Simulation summary

Task: estimate the r2SCAN-L result for KCd2InSe2S2 (space group Fmm2).
Answer: volume 28.6 Å^3/atom

Q: What does r2SCAN meta-GGA give for CrB4 (space group Immm) (-0.8% biaxial strain in the (001) plane)?
A: The volume is 7.3 Å^3/atom.
In experiments on unstrained CrB4 (Immm), the volume is 7.48 Å³/atom (293 K, diffraction).

Task: estimate the HSE06+D3(BJ) result for Cu2SbNS8 (space group C2).
Answer: volume 22.3 Å^3/atom

Task: estimate the DFT (PBEsol) result for Pt3Pd (space group I4/mmm) (+3% isotropic strain within the (001) plane).
Answer: volume 15.1 Å^3/atom

Q: What does r2SCAN meta-GGA give for Ba2Te2SeS (space group P1) (+2.4% biaxial strain in the (001) plane)?
A: The volume is 37.7 Å^3/atom.

Q: What does PET-MAD-S 1.6 (machine-learned potential) give for Ta2Al (space group P-62m)?
A: The volume is 17.3 Å^3/atom.

Task: estimate the r2SCAN meta-GGA result for BaSrBiSbO6 (space group R3).
Answer: volume 15.3 Å^3/atom

Q: What does EAM (force field) give for NiCu3Ag2 (space group P-3m1)?
A: The volume is 13.9 Å^3/atom.

Q: What does HSE06+D3(BJ) give for Hf2TaSe3Te3 (space group P3m1) (-4.5% biaxial strain in the (0001) plane)?
A: The volume is 22.7 Å^3/atom.

Task: estimate the DFT (PBEsol) result for Ga3Al2As5 (space group I-4m2).
Answer: volume 22.8 Å^3/atom

Q: What does DFT (PBEsol) give for SrCaBiSbO6 (space group R3)?
A: The volume is 14.4 Å^3/atom.

Task: estimate the TM result for delafossite CuInO2 (space group R-3m).
Answer: volume 13.8 Å^3/atom
Experiment gives CuInO2 (R-3m) a volume of 13.60 Å³/atom (diffraction).

Task: estimate the HISS result for AlCu (space group Cmmm).
Answer: volume 15.1 Å^3/atom
When AlCu (C2/m) is measured, the volume is 14.03 Å³/atom (diffraction).

Task: estimate the DFT (PBEsol) result for Pt5Ga (space group C2/m).
Answer: volume 14.9 Å^3/atom

Q: What does rVV10 give for NaGaP2Se3S3 (space group P1)?
A: The volume is 23.5 Å^3/atom.

Q: What does HSE06 hybrid DFT give for CaNiF6 (space group R-3) ([1-100] axis strained uniaxially by +4.5%)?
A: The volume is 14.1 Å^3/atom.

Q: What does MACE-MPA-0 (machine-learned potential) give for Sc3Al3N2O6 (space group C2/m)?
A: The volume is 11.0 Å^3/atom.

Task: estimate the DFT (PBEsol) result for Pb4CGe3 (space group P-4m2) (+1.5% isotropic strain within the (001) plane).
Answer: volume 28.3 Å^3/atom

Q: What does Stillinger-Weber (force field) give for Cd8Se5Te3 (space group P3m1)?
A: The volume is 29.9 Å^3/atom.

Task: estimate the r2SCAN meta-GGA result for RaCaSe2 (space group R-3m).
Answer: volume 32.7 Å^3/atom

Task: estimate the MACE-MPA-0 (machine-learned potential) result for Cs2RbCl3 (space group P-3m1).
Answer: volume 41.5 Å^3/atom

Q: What does MACE-MPA-0 (machine-learned potential) give for chalcopyrite GaAlP2 (+1.5% isotropic strain within the (001) plane)?
A: The volume is 21.1 Å^3/atom.

Q: What does HISS+SOC give for Ba2HfTiRh2As4 (space group C222)?
A: The volume is 22.6 Å^3/atom.

Q: What does vdW-DF-C09 give for scheelite-type CaMoO4 (space group I41/a) (+0.5% isotropic strain within the (110) plane)?
A: The volume is 12.7 Å^3/atom.
Measurements on unstrained CaMoO4 (I41/a) find a volume of 12.99 Å³/atom (298 K, diffraction).

Q: What does HSE06 hybrid DFT give for SrRhGe3 (space group I4mm) (at 10 GPa)?
A: The volume is 18.3 Å^3/atom.

Task: estimate the DFT-LDA result for Cu2GeS2Te (space group Imm2) (at 12 GPa).
Answer: volume 17.7 Å^3/atom

Task: estimate the HSE06 hybrid DFT result for ScRhNiIn (space group F-43m).
Answer: volume 15.9 Å^3/atom

Task: estimate the rVV10 result for ZrNbSe2Te2 (space group P2/m).
Answer: volume 26.9 Å^3/atom

Q: What does HSE06 hybrid DFT give for Cu6InSn (space group P-6m2)?
A: The volume is 14.3 Å^3/atom.

Q: What does TPSS give for ScAgSe2 (space group P3m1)?
A: The volume is 24.0 Å^3/atom.

Q: What does PET-OMat-S (machine-learned potential) give for VNiPt2 (space group P4/mmm)?
A: The volume is 13.9 Å^3/atom.

Task: estimate the SCAN+rVV10 result for LT-TiPtGe.
Answer: volume 17.1 Å^3/atom